Calculated properties

Crystal; Symmetry; Case; Method; Volume [Å³/atom]; experiment
SrCaI4; P2/m; -; HSE06+D3; 44.7; -
PdCu2Sn4; R-3m; -; HSE06; 20.6; -
In2AsP; P4/mmm; -; PET-OMAD-S (machine-learned potential); 21.5; -
AgPtAs; F-43m; -; r2SCAN; 19.2; -
KRbMgZn2Se4; Cm; -; r²SCAN-L; 25.7; -
Sn2SiGe2; R3m; under 4 GPa pressure; HSE06; 25.4; -
InPO4; Cmmm; -; r2SCAN; 10.0; InPO4 (Cmcm): volume = 11.75 Å³/atom (diffraction)
Ga3B2Sb5; R3m; -; r2SCAN; 24.4; -
Sr4NBiO; I4mm; -; LDA; 25.7; -
Pb2Si3C3; Pm; -; r2SCAN; 16.4; -
ReIr5; Cmmm; +1.5% (001) biaxial strain; HSEsol; 14.1; -
Ti2CSi; Imm2; -; PBEsol; 12.0; -